## HfNi₂Si₂ (space group I4/mmm), -1% uniaxial strain along [001]
PBEsol results
atomic volume: 13.2 Å^3/atom

## ReMoS₄ (space group P6̄m2)
PBE+D3(BJ) results
atomic volume: 17.0 Å^3/atom

## Mg₂HfGeO₆ (space group R3), +1.5% biaxial strain in the (0001) plane
PBE results
atomic volume: 11.1 Å^3/atom

## InGaAlN3 (space group Cc), +2.4% biaxial strain in the (100) plane
PBEsol results
atomic volume: 12.6 Å^3/atom

## Ga₂PBi (space group R3m)
SevenNet-l3i5 (machine-learned potential) results
atomic volume: 26.2 Å^3/atom

## Sn₂HgN₂ (space group P4mm)
PBEsol results
atomic volume: 19.7 Å^3/atom

## Sn₂TiGeS₄Se₄ (space group C2)
LDA results
remark: doubtful: it relaxed to a cell whose proportions differ from the given one's by over 8%
atomic volume: 25.3 Å^3/atom

## GeWO₅ (space group Amm2)
PBE results
atomic volume: 12.8 Å^3/atom

## rock-salt CaO
r²SCAN results
atomic volume: 13.9 Å^3/atom
expt.: volume = 13.91 Å³/atom (diffraction)

## Li₈SnO₆ (space group P6₃cm)
MACE-MPA-0+D3(BJ) (machine-learned potential) results
atomic volume: 9.9 Å^3/atom
expt.: Li8SnO6 (R-3): volume = 8.77 Å³/atom (diffraction)

## HfTa₄N₅ (space group I4/mmm), at 3 GPa
PET-OMat-S (machine-learned potential) results
atomic volume: 10.9 Å^3/atom

## Ga₃AlAs₄ (space group Amm2), at 8 GPa
LDA results
atomic volume: 20.3 Å^3/atom

## PbSi₄Ge₅ (space group I4̄m2)
PBEsol results
atomic volume: 22.9 Å^3/atom

## KNaNiF₄ (space group Fmm2), +1% biaxial strain in the (110) plane
r²SCAN results
atomic volume: 13.9 Å^3/atom

## HfZrGe₂O₈ (space group Cm)
r²SCAN results
atomic volume: 12.6 Å^3/atom

## Ba (space group P63/mmc)
PBE results
atomic volume: 66.4 Å^3/atom
expt.: Ba (Im-3m): volume = 62.50 Å³/atom (5 K, diffraction)